DFT results

| formula | space group | experiment | functional | remark | cell volume per atom [Å^3/atom] |
|---|---|---|---|---|---|
| Mg2SbAsSe6 | R3 | - | rev-vdW-DF2 | - | 25.8 |
| Ge7C | P-43m, no. 215 | - | PET-OMAD-S (machine-learned potential) | - | 19.6 |
| dicobalt diphosphate | P2_1/c, no. 14 | volume 10.72 Å³/atom (293 K, diffraction) | MACE-MPA-0 (machine-learned potential) | not the ground state | 11.2 |
| Sc5Rh6Ga | Immm, no. 71 | - | r2SCAN | - | 15.9 |
| Hf2N2Se | P63/mmc | - | r2SCAN+D3(BJ)-ATM | - | 14.8 |
| TiAgAl2 | I-4m2 | - | PBEsol | - | 16.0 |
| cadmium silicon diphosphide | I-42d, no. 122 | - | vdW-DF2 | - | 23.1 |
| WPtNi | I4mm, no. 107 | - | PET-OMat-S (machine-learned potential) | - | 14.1 |
| Cd2MgZnO4 | P1 | - | r2SCAN | - | 13.9 |
| Sc4PtCu2Ga | R-3m, no. 166 | - | PET-OMAD-S (machine-learned potential) | - | 17.1 |
| Li4Tl2ICl5 | I-42m, no. 121 | - | PBEsol | - | 24.2 |
| FeGaGe | Fddd, no. 70 | - | PBEsol | - | 13.8 |
| Sc8AsP3Sb4 | I4/mmm, no. 139 | - | PBEsol | - | 21.6 |
| bismuth thiobromide | P2_1/m, no. 11 | BiSBr (Pnma): volume 26.00 Å³/atom (diffraction) | rVV10 | - | 30.7 |
| NiAuSnBi | P3m1, no. 156 | - | MACE-MPA-0 (machine-learned potential) | - | 21.8 |
| CsKPtTe2 | Imm2 | - | PET-OMat-S (machine-learned potential) | - | 37.1 |